- Ga₃Al₂P₄As (Imm2, No. 44), neutral Ga vacancy (next to 1 As and 3 P), calculated in a cell of 30 atoms: HSE06 hybrid DFT calculated maximum gap around the Fermi energy 1.518 eV, calculated HOMO-LUMO gap 0.000 eV
- cubic perovskite barium metastannate: HSE06 hybrid DFT calculated maximum gap around the Fermi energy 2.455 eV, calculated HOMO-LUMO gap 2.455 eV [experiment: band gap = 2.99 eV (cubic perovskite, single crystal, 297 K, indirect, optical transmission)]
- sinoite (disilicon dinitride oxide), neutral O vacancy, calculated in a cell of 30 atoms: r2SCAN meta-GGA calculated maximum gap around the Fermi energy 4.907 eV, calculated HOMO-LUMO gap 4.907 eV
- LiAgF₂ (I4̄2d, No. 122), Li-site Zn, sublattice concentration 1/8: optB88-vdW calculated maximum gap around the Fermi energy 1.253 eV, calculated HOMO-LUMO gap 0.000 eV
- B1 lithium bromide: HSE06 hybrid DFT calculated maximum gap around the Fermi energy 5.976 eV, calculated HOMO-LUMO gap 5.976 eV [experiment: band gap = 7.95 eV (NaCl structure)]
- GaAlN₂ (P3m1, No. 156), neutral Ga interstitial, calculated in a cell of 36 atoms: AM05 calculated maximum gap around the Fermi energy 1.679 eV, calculated HOMO-LUMO gap 0.000 eV
- half-Heusler ScNiSb (F4̄3m, No. 216), neutral O in an interstitial position, calculated in a cell of 24 atoms: BLYP calculated maximum gap around the Fermi energy 0.246 eV, calculated HOMO-LUMO gap 0.246 eV [experiment: undoped ScNiSb (F-43m): band gap = 0.38 eV (Arrhenius fit of resistivity)]
- GeSi₅N₈ (I4̄, No. 82), Si-site Bi (site 2 of 2), sublattice concentration 1/20: HSE06@PBE calculated maximum gap around the Fermi energy 2.165 eV, calculated HOMO-LUMO gap 1.149 eV, net spin magnetic moment per cell 1 μ_B, largest local magnetic moment (spin contribution) 0.132 μ_B